compound & space group & theory & remark & result & experimental value \\
\hline
Na$_{3}$LiWO$_{5}$ & P$\bar{1}$ & DFT-HSE06 & - & electronic permittivity 3.09; refractive index 1.76; birefringence 0.077; reflectance below the gap 0.075; electronic polarisability 11.1 Å³ per formula unit & - \\
CaLaO2(O2) & Cm & DFT-HSE06 & - & electronic permittivity 3.48; refractive index 1.87; birefringence 0.116; reflectance below the gap 0.091; electronic polarisability 9.98 Å³ per formula unit & - \\
CuNi(CN)4 & Cmcm & DFT-HSE06 & - & electronic permittivity 3.07; refractive index 1.75; birefringence 0.322; reflectance below the gap 0.075; electronic polarisability 14.1 Å³ per formula unit & - \\
tetragonal Rb$_{2}$KInF$_{6}$ & - & DFT-r2SCAN & has imaginary modes & electronic permittivity 2.03; ionic permittivity 5.66; refractive index 1.43; birefringence 0.008; reflectance below the gap 0.031; electronic polarisability 11.4 Å³ per formula unit & - \\
HgCr2S4 & Fd-3m & DFT-HSE06 & - & electronic permittivity 8.37; refractive index 2.89; birefringence 0.000; reflectance below the gap 0.236; electronic polarisability 23.1 Å³ per formula unit & electronic permittivity 7 (normal cubic spinel, ceramic, 300 K, far-infrared reflectivity fit) \\
IrP$_{3}$O$_{9}$ & P$\bar{1}$ & DFT-r2SCAN & - & electronic permittivity 2.78; ionic permittivity 1.75; refractive index 1.67; birefringence 0.132; reflectance below the gap 0.063; electronic polarisability 16.1 Å³ per formula unit & - \\
BaGdCl5 & C2/c & DFT-HSE06 & - & electronic permittivity 3.39; refractive index 1.84; birefringence 0.034; reflectance below the gap 0.087; electronic polarisability 18.9 Å³ per formula unit & - \\
R-niobium pentoxide & - & DFT-r2SCAN & - & electronic permittivity 4.71; ionic permittivity 16.9; refractive index 2.17; birefringence 0.079; reflectance below the gap 0.136; electronic polarisability 13.0 Å³ per formula unit & Nb2O5 (B, C2/c): refractive index 2.64 (at 632.8 nm) \\
Al1 F6 In1 Zn1 & Imma, no. 74 & DFT-HSE06 & - & electronic permittivity 2.51; refractive index 1.58; birefringence 0.046; reflectance below the gap 0.051; electronic polarisability 10.1 Å³ per formula unit & - \\
Ho2(C2O4)(HPO3)2·4H2O & P-1 & DFT-HSE06 & - & electronic permittivity 2.52; refractive index 1.59; birefringence 0.083; reflectance below the gap 0.052; electronic polarisability 24.7 Å³ per formula unit & - \\
In$_{3}$CrO$_{6}$ & R$\bar{3}$ & r2SCAN+U and HSE06 & - & electronic permittivity 4.22; ionic permittivity 6.27; refractive index 2.05; birefringence 0.032; reflectance below the gap 0.119; electronic polarisability 15.1 Å³ per formula unit & - \\
MgAl$_{2}$(PO$_{4}$)$_{2}$(OH)$_{2}$·8H$_{2}$O & P$\bar{1}$ & DFT-HSE06 & - & electronic permittivity 2.34; refractive index 1.53; birefringence 0.024; reflectance below the gap 0.044; electronic polarisability 24.3 Å³ per formula unit & refractive index 1.543 (gordonite, at 589 nm) \\
Ba$_{2}$TiO$_{4}$ (barium orthotitanate) & P2$_{1}$/c & DFT-r2SCAN & - & electronic permittivity 3.64; ionic permittivity 10.9; refractive index 1.91; birefringence 0.049; reflectance below the gap 0.098; electronic polarisability 13.9 Å³ per formula unit & refractive index 1.891 (at 589 nm, least principal value) \\
TlHPO$_{3}$ & P2$_{1}$/c & DFT-HSE06 & - & electronic permittivity 3.07; refractive index 1.75; birefringence 0.018; reflectance below the gap 0.075; electronic polarisability 8.95 Å³ per formula unit & - \\
RbRuF6 & R-3m & DFT-HSE06 & - & electronic permittivity 2.28; refractive index 1.51; birefringence 0.028; reflectance below the gap 0.041; electronic polarisability 9.25 Å³ per formula unit & - \\
Ba3B6O11(OH)2 & Pc & DFT-HSE06 & - & electronic permittivity 2.75; refractive index 1.66; birefringence 0.012; reflectance below the gap 0.061; electronic polarisability 24.4 Å³ per formula unit & - \\
SrBi2O(BO3)2 & P63/m & r2SCAN and r2SCAN+rVV10 & - & electronic permittivity 4.59; ionic permittivity 19.2; refractive index 2.14; birefringence 0.117; reflectance below the gap 0.132; electronic polarisability 19.9 Å³ per formula unit & - \\
AlNbO$_{4}$ (aluminum niobate) & Pbcn & DFT-r2SCAN & - & electronic permittivity 5.02; ionic permittivity 72.9; refractive index 2.24; birefringence 0.179; reflectance below the gap 0.147; electronic polarisability 8.23 Å³ per formula unit & - \\
Al2WO6 & P-31m & DFT-r2SCAN & - & electronic permittivity 4.84; ionic permittivity 19.5; refractive index 2.20; birefringence 0.160; reflectance below the gap 0.141; electronic polarisability 11.2 Å³ per formula unit & - \\
Nd$_{2}$TeS$_{2}$ & P$\bar{3}$m1 & r2SCAN and r2SCAN+rVV10 & - & electronic permittivity 7.08; ionic permittivity 8.10; refractive index 2.66; birefringence 0.023; reflectance below the gap 0.206; electronic polarisability 23.0 Å³ per formula unit & - \\
InAlS$_{2}$ & C2/c & DFT-HSE06 & - & electronic permittivity 8.36; refractive index 2.89; birefringence 1.037; reflectance below the gap 0.236; electronic polarisability 16.1 Å³ per formula unit & - \\
Cu6TaNbTe8 & P-4m2 & r2SCAN and r2SCAN+rVV10 & - & electronic permittivity 9.15; ionic permittivity 0.34; refractive index 3.02; birefringence 0.000; reflectance below the gap 0.253; electronic polarisability 71.8 Å³ per formula unit & - \\
BaNd$_{2}$ZnO$_{5}$ & I4/mcm & DFT-HSE06 & - & electronic permittivity 4.16; refractive index 2.04; birefringence 0.018; reflectance below the gap 0.117; electronic polarisability 16.2 Å³ per formula unit & - \\
Ca$_{3}$MgO$_{4}$ & Cmmm & DFT-r2SCAN & - & electronic permittivity 3.48; ionic permittivity 14.2; refractive index 1.87; birefringence 0.003; reflectance below the gap 0.091; electronic polarisability 11.0 Å³ per formula unit & - \\
In$_{2}$Te$_{5}$ (diindium pentatelluride) & C2/m & r2SCAN and r2SCAN+rVV10 & - & electronic permittivity 12.1; ionic permittivity 42.6; refractive index 3.48; birefringence 1.067; reflectance below the gap 0.307; electronic polarisability 45.6 Å³ per formula unit & - \\
LaCu$_{3}$Fe$_{4}$O$_{12}$ & Im$\bar{3}$ & r2SCAN+U and HSE06 & - & electronic permittivity 7.54; ionic permittivity 13.0; refractive index 2.75; birefringence 0.000; reflectance below the gap 0.217; electronic polarisability 33.5 Å³ per formula unit & - \\
ZnSn2Se4 & C2 & r2SCAN and r2SCAN+rVV10 & - & electronic permittivity 12.1; ionic permittivity 7.30; refractive index 3.48; birefringence 1.647; reflectance below the gap 0.306; electronic polarisability 37.5 Å³ per formula unit & - \\
Ti$_{3}$Sn$_{7}$O$_{20}$ & Cmmm & DFT-r2SCAN & - & electronic permittivity 4.79; ionic permittivity 17.0; refractive index 2.19; birefringence 0.146; reflectance below the gap 0.139; electronic polarisability 46.4 Å³ per formula unit & - \\
Gd3AlO6 & Cmc21 & DFT-HSE06 & - & electronic permittivity 3.68; refractive index 1.92; birefringence 0.018; reflectance below the gap 0.099; electronic polarisability 15.4 Å³ per formula unit & - \\
monoclinic cadmium hydroxide & - & DFT-HSE06 & - & electronic permittivity 3.03; refractive index 1.74; birefringence 0.023; reflectance below the gap 0.073; electronic polarisability 4.81 Å³ per formula unit & Cd(OH)2 (P-3m1): refractive index 1.7 (at 589 nm, along c) \\
CuNiO2 & C2/m & DFT-HSE06 & - & electronic permittivity 5.46; refractive index 2.34; birefringence 0.351; reflectance below the gap 0.160; electronic polarisability 5.49 Å³ per formula unit & - \\
Ru$_{2}$Si$_{3}$ (ruthenium sesquisilicide) & Pbcn & DFT-r2SCAN & - & electronic permittivity 18.7; ionic permittivity 43.1; refractive index 4.32; birefringence 0.225; reflectance below the gap 0.390; electronic polarisability 14.0 Å³ per formula unit & - \\